Simulation summary

Formula & Space group & System & Theory & Result & measured \\
\hline
HfSn3S6Se2 & P3m1 & -1.5% biaxial strain in the (10-10) plane & HSE06+D3 & computed smallest direct gap 1.628 eV; energy relative to the unstrained cell 3.083 meV/atom; mean in-plane stress, positive in tension -1.204 GPa & - \\
indium(II) sulfide (InS) & Pnnm & +0.5% uniaxial strain along [001] & r²SCAN & computed smallest direct gap 2.116 eV & unstrained InS (orthorhombic, Pnnm): smallest direct gap 2.58 eV (single crystal, 10 K, optical absorption) \\
C$_{4}$H$_{5}$N$_{3}$Se & P$\bar{1}$ & at 3 GPa & HSE06+D3 & computed smallest direct gap 4.387 eV & - \\
HRhS$_{2}$ & Pmn2$_{1}$ & -1.6% biaxial strain in the (010) plane & HSE06+D3 & computed smallest direct gap 1.770 eV; energy relative to the unstrained cell 4.812 meV/atom; mean in-plane stress, positive in tension -3.292 GPa & - \\
C$_{10}$H$_{4}$N$_{4}$S$_{4}$ & P2$_{1}$/c & - & HSE06+D3(BJ) & computed smallest direct gap 2.248 eV & optical gap 2.61 eV (powder, diffuse reflectance) \\
AgAlSc$_{4}$Se$_{8}$ & P$\bar{4}$2m & -1.2% uniaxial strain along [100] & OFR2 & computed smallest direct gap 1.798 eV & - \\
yttrium oxytelluride (Y$_{2}$O$_{2}$Te) & I4/mmm & +2% biaxial strain in the (110) plane, other dimensions held & DD-PBE0 & computed smallest direct gap 3.053 eV & - \\
AsAuS & Pca2$_{1}$ & +3% biaxial strain in the (001) plane & HSE06+D3 & computed smallest direct gap 1.375 eV; energy relative to the unstrained cell 12.38 meV/atom; mean in-plane stress, positive in tension 2.902 GPa & - \\
Ag$_{2}$CaS$_{2}$ & P$\bar{3}$m1 & at 10 GPa & HSE06 & computed smallest direct gap 2.083 eV; hole mass (harmonic mean over directions) 0.462 m_e; median energy of the optical transitions 6.868 eV & - \\
rubidium bromide (RbBr) & R3m & - & HISS & computed smallest direct gap 5.747 eV; hole mass (harmonic mean over directions) 1.652 m_e & RbBr (rocksalt, Fm-3m): band gap 7.4 eV \\
Mg$_{4}$SSe$_{6}$TeZn$_{4}$ & Cm & - & PBEsol & computed smallest direct gap 1.249 eV & - \\
Sn3S2Se4 & P-3m1 & P-3m1 order with 33% unlike pairs & PBEsol+D3(BJ) & computed smallest direct gap 0.940 eV & - \\
CuHf$_{2}$N$_{4}$Y & Cmcm & - & HSE06 & computed smallest direct gap 1.157 eV & - \\
CdPb$_{4}$SSe$_{4}$ & I4/m & on the lattice of MgPb4SSe4 & HSE06 & computed smallest direct gap 1.347 eV & - \\
As$_{2}$Ba$_{2}$Hg & Cmc2$_{1}$ & -2.4% biaxial strain in the (001) plane & GLLB-SC & computed smallest direct gap 0.547 eV & - \\
TeO3 & R-3c & -1.6% uniaxial strain along [0001] & revTPSS & computed smallest direct gap 1.821 eV & - \\
Mg$_{6}$Pb$_{2}$SSe$_{4}$Te$_{3}$ & Fmm2 & - & r²SCAN & computed smallest direct gap 1.718 eV & - \\
Br$_{3}$I$_{3}$Rb$_{2}$Zr & R$\bar{3}$m & - & HSE06 & computed smallest direct gap 2.986 eV & - \\
Hg$_{3}$Mg$_{4}$Se$_{3}$Te$_{4}$ & R3m & - & r²SCAN & computed smallest direct gap 0.574 eV & - \\
Ga2SeTe2 & Imm2 & +2.25% uniaxial strain along [100] & M06 & computed smallest direct gap 2.433 eV & unstrained Ga2SeTe2 (defect zincblende with ordered vacancy planes, F-43m): band gap 1.22 eV (optical transmission and reflectance) \\
YLiO2 & P63/mmc & - & HSE06 & computed smallest direct gap 4.901 eV; median energy of the optical transitions 10.81 eV & - \\
MgNb$_{2}$O$_{5}$ & Cmcm & - & r²SCAN & computed smallest direct gap 0.420 eV & - \\
PtS$_{8}$Sn$_{2}$Zr & P3m1 & +2% uniaxial strain along [1-100] & HSE06 & computed smallest direct gap 1.998 eV & - \\
B$_{2}$O$_{6}$SnTi & R$\bar{3}$ & - & OFR2 & computed smallest direct gap 2.137 eV & - \\
CsCl-type zinc(II) oxide & - & - & mTASK & computed smallest direct gap 1.942 eV & ZnO (wurtzite, P63mc): band gap 3.2 eV \\
AlB$_{4}$N$_{5}$ & I$\bar{4}$m2 & - & r²SCAN & computed smallest direct gap 4.267 eV & - \\
Ga$_{3}$In$_{5}$SSe$_{7}$ & P3m1 & +1.6% biaxial strain in the (0001) plane & TASK & computed smallest direct gap 1.255 eV & - \\
AlAsGaP & P3m1 & +1.5% biaxial strain in the (0001) plane & HSE06 & computed smallest direct gap 1.784 eV; hole mass (harmonic mean over directions) 0.244 m_e & - \\
AlFeH$_{6}$Na & P312 & - & HSE06 & computed smallest direct gap 3.528 eV & - \\
palmierite-type barium orthovanadate & - & - & PBEsol & computed smallest direct gap 3.887 eV & optical gap 4.0 eV (rhombohedral, fundamental absorption boundary, optical absorption) \\
As$_{2}$C$_{2}$F$_{12}$N$_{2}$Te$_{4}$ & P2$_{1}$/c & at 3 GPa & HISS & computed smallest direct gap 2.042 eV & - \\
GaInSe$_{3}$TeZn & P1 & - & TASK & computed smallest direct gap 2.268 eV & - \\